Calculated properties

## Ruddlesden-Popper strontium orthotitanate, cadmium at the titanium position (Cd(Ti)), 1 in 5
r²SCAN results
theoretical width of the largest electronic gap close to E_F: 2.293 eV
theoretical E_LUMO − E_HOMO: 0.000 eV
measured: undoped Sr2TiO4 (K2MgF4-type layered perovskite, I4/mmm): band gap 3.46 eV (powder, diffuse reflectance spectroscopy)

## rutile germania (P42/mnm, #136), boron at the germanium position (B(Ge)), 6.25% B
r²SCAN results
cell length a: 4.426 Å
c-axis lattice parameter: 2.851 Å
average distance from the dopant site to its 6 nearest neighbors: 1.989 Å
ΔV/V (per-atom volumes): 0.018 %

## Pd2Al (Pnma, #62), (001) facet, 7.8 Å film
mTASK results
theoretical energy band gap: 0.00 eV

## BaCuAs (P63/mmc, #194), neutral missing barium atom (V(Ba)), 24-atom cell, from the pure elements
r2SCAN+SOC results
remark: doubtful: it includes the strain energy of another functional's geometry
ΔE_f: 3.82 eV

## dimanganese arsenide (F-43m, #216), (110) facet, 5.8 Å film
LDA results
remark: doubtful
work function: 4.75 eV

## MoNi2Si3 (R3m, #160)
GGA-PBEsol results
mean density of states in a window of roughly ±0.4 eV centred on E_F: 0.474 states/eV per atom

## VSn (I4/mmm, #139), (001) facet, 14.8 Å film
GGA-PBEsol results
mean density of states in a window of roughly ±0.2 eV centred on E_F: 0.623 states/eV per atom

## Sr5Mg (P-62m, #189), (10-10) facet, 18.2 Å film
GGA-PBEsol results
work function: 2.56 eV

## RhSbS (P213)
sX-LDA results
theoretical direct gap E_g,dir: 1.613 eV

## TiCo2Al2 (I4mm, #107), (100) facet, 11.2 Å film
r²SCAN results
mean density of states in a window of roughly ±0.2 eV centred on E_F: 0.436 states/eV per atom
spin polarization near the Fermi level: 33.35 %
maximum atom-resolved spin moment: 1.744 μ_B

## Ni5Sb2 (P-1)
r²SCAN results
cell length a: 5.402 Å
unit-cell parameter b: 6.076 Å
c-axis lattice parameter: 6.961 Å

## NdNi2Sb2 (P4/nmm), (100) surface, 4.4 Å film
PET-OMat-S (machine-learned potential) results
γ_surf: 0.65 J m⁻²